Computed values

crystal  symmetry  functional  V/N [Å³/atom]  measured
K3Mn2Sb3O12  P1, no. 1  r2SCAN+U  15  -
CuFeO3  R-3  r2SCAN+U  10  -
LiSrCl3  P6_3/m, no. 176  r2SCAN+rVV10  22  -
garnet-type Mn3Al2Ge3O12  -  r2SCAN+U  11  -
ScNi2Si2  I4/mmm, no. 139  PBE  14  -
Ba2RhO4  I4/mmm, no. 139  r²SCAN  15  -
KTlTe2  I4/mcm, no. 140  HSE06  36  -
Ba2Mn4As2Se3  I-4m2, no. 119  r2SCAN+rVV10  25  -
Ba2SnOS3  P2_1/m, no. 11  r2SCAN+rVV10  28  -
LiZnTlSb2  Fmm2, no. 42  r²SCAN  27  -
Ca (calcium)  P6/mmm, no. 191  r²SCAN  44  Ca (Fm-3m): volume = 43.93 Å³/atom (298 K, diffraction)
Mo3O8  Cmmm  r2SCAN+U  13  -
Fe7O9  C2/m, no. 12  r2SCAN+U  10  -
DyRh2Si  Cmcm  PBE  18  -
GaSbO4  Cmmm  r²SCAN  11  -
LiScU2O8  C2/m, no. 12  r²SCAN  13  -
zircon-type scandium arsenate  -  r²SCAN  12  -
KC2N3 (potassium dicyanamide)  Imm2, no. 44  r²SCAN  24  KC2N3 (P21/c): volume = 17.37 Å³/atom (diffraction)
Ba2SrY4O9  R3  r²SCAN  17  -
KLiTe  P4/nmm, no. 129  PBE  30  volume = 30.12 Å³/atom (diffraction)
CsLi2(OH)3  P2_1/m, no. 11  r²SCAN  11  -
Cs2AuInBr6  Fm-3m  r²SCAN  34  -
MoNiP  P-62m, no. 189  r²SCAN  12  volume = 12.24 Å³/atom (diffraction)
Sr2Ca2Mn3O9  Imm2  r²SCAN  12  -
TmHfPd4Sn2  R-3m, no. 166  PBE  19  -
Cr2MnP  I-42m, no. 121  PBE  11  -
WMoOBr3Cl4  P1, no. 1  r2SCAN+rVV10  29  -
ReSi  Pm-3m  PBE  13  ReSi (P213): volume = 13.61 Å³/atom (diffraction)
L-antimony(III) oxyfluoride  Pnma, no. 62  PBE  18  volume = 16.62 Å³/atom (diffraction)
MgBeF4  Cmcm, no. 63  PBE  11  -
Li3SbS4 (lithium thioantimonate)  I-42m, no. 121  r²SCAN  22  -
RbAlH4  I41/amd  r2SCAN+rVV10  16  -